{"formula": "Ag₂SbGaO₄", "sg": "P-3m1", "xc": "MS-B86bl", "volume [Å³/atom]": 14}
{"formula": "CrMo3Ru2", "sg": "R-3m", "case": "-1.2% biaxial strain in the (11-20) plane", "xc": "HSE06", "volume [Å³/atom]": 14}
{"formula": "Ba₂LaRuO₆", "sg": "R-3", "case": "+1% [11-20] uniaxial strain", "xc": "r²SCAN", "remark": "not the ground state", "volume [Å³/atom]": 16, "experiment": "unstrained Ba2LaRuO6 (P-1): volume 15.59 Å³/atom (diffraction)"}
{"formula": "PbTiSe₃", "sg": "P4mm", "xc": "LDA", "remark": "doubtful: it relaxed to a cell whose proportions differ from the given one's by over 8%", "volume [Å³/atom]": 25}
{"formula": "ScRh3", "sg": "Pm-3m", "xc": "vdW-DF3-opt2", "volume [Å³/atom]": 15, "experiment": "volume 14.83 Å³/atom (diffraction)"}
{"formula": "Fr₂MoCuI₆", "sg": "Fm-3m", "case": "1.5 GPa", "xc": "r²SCAN", "remark": "not the ground state", "volume [Å³/atom]": 36}
{"formula": "TiSnPtS₆", "sg": "P3m1", "xc": "HSE06+D3(BJ)", "volume [Å³/atom]": 19}
{"formula": "BaTiP₂S₈", "sg": "P-3", "case": "under biaxial strain of +4.5% in the (0001) plane", "xc": "r²SCAN", "volume [Å³/atom]": 24}